Computed values

formula; space group; system; experiment; functional; remark; result
thortveitite (Sc₂Si₂O₇); -; Se(Si) defect, on 1 of 8 sublattice sites; -; hybrid DFT (HSE06); -; substitutional energy 8.92 eV
CrPdAu2; P4/mmm; -; -; DFT-PBEsol; -; "elastic constant C13 153.2 GPa; elastic constant C33 211.3 GPa; elastic constant C44 84.52 GPa; maximum site-projected spin moment 3.588 μB; Poisson's ratio ν_H in the Hill approximation 0.360; longitudinal sound speed in the polycrystalline material 4.062 km/s"
NaO2Cl; C2/c; -; formation enthalpy = -307.02 kJ/mol, or -0.79551 eV/atom (298 K); DFT (LDA); doubtful: it includes the strain energy of another functional's geometry; enthalpy of formation -0.90 eV/atom
Ag₂RuBr₆; No. 148; 2D sheet, 1L nanosheet; -; rVV10; -; maximum site-projected spin moment 1.112 μB
monoclinic WO₃; No. 14; -; formation enthalpy = -201.45 kcal/mol, or -2.1839 eV/atom (298 K, yellow form); DFT-PBEsol; -; enthalpy of formation -2.21 eV/atom
TiNb₂CN₂; No. 139; (110) slab, film 6.5 angstroms in thickness; -; DFT-PBEsol; -; density of states within about 0.2 eV of the Fermi energy 0.476 states/eV per atom
Zn₃Ta₂O₈; No. 15; -; a = 9.53, b = 8.39, c = 8.9 Å (on the paper's own axes); DFT (r2SCAN); -; "cell parameter a 8.882 angstrom; unit cell dimension b 8.432 angstrom; c lattice constant 9.523 angstrom; angle between the a and c axes of the conventional cell 116.2 degrees"
SbTeBr; No. 156; -; -; HSE06+D3; -; V/N 33.3 A^3/atom